We ran LAK on PdPbI6 in R-3m, rhombohedral ((0001) plane strained biaxially by +1.5%) and found that its volume is 45.4 Å³/atom.

We ran DFT-HSE06 on In4STe5 in C2/m and found that its computed band gap is 0.00 eV.

When Ta2O5 in Pmmn (-0.5% uniaxial strain along [100]) is calculated with DFT-HSE06, the computed band gap is 3.60 eV. In experiments on unstrained Ta2O5 (phase not stated), the band gap is 4.2 eV (300 K).

When HgInGa4S8 in P-42m, tetragonal is calculated with DFT (LDA), the density of states within about 0.4 eV of the Fermi level is 0.181 states/eV per atom.

When double perovskite Sr2CrTaO6 (ferromagnetic order) is calculated with DFT-r2SCAN, the largest spin moment on one atom is 2.765 μB.

When TaCo4Cu in F-43m, cubic ((001) plane strained biaxially by +3%) is calculated with DFT (LDA) (remark: doubtful), the magnetic moment is 0.48 μB/atom.

When 33R-SiC in R3m (+2.4% biaxial strain in the (10-10) plane) is calculated with DFT-r2SCAN, the volume is 10.8 Å³/atom. Measurements on unstrained SiC (P3m1) find a volume of 10.34 Å³/atom (diffraction).

We ran DFT-HSE06 on ZrCr2SiC4 in P3m1, trigonal and found that its computed band gap is 0.00 eV.

We ran rev-vdW-DF2 on W4SeTe7 in Pm, monoclinic (+1.6% [100] uniaxial strain) and found that its hole mass (harmonic mean over directions) is 1.345 m_e, its energy relative to the unstrained cell is 2.493 meV/atom and its uniaxial stress, positive in tension is 2.017 GPa.

When Ga2Al2N3P in Cm (-2% uniaxial strain along [001]) is calculated with DFT-PBEsol, the volume is 12.8 Å³/atom.

When Ni6Ga2Al in C2/m, monoclinic is calculated with HSEsol, the computed band gap is 0.00 eV.

When SnZnO2 in P21/m (at 5 GPa) is calculated with DFT (LDA) (remark: doubtful), the computed smallest direct gap is 1.164 eV.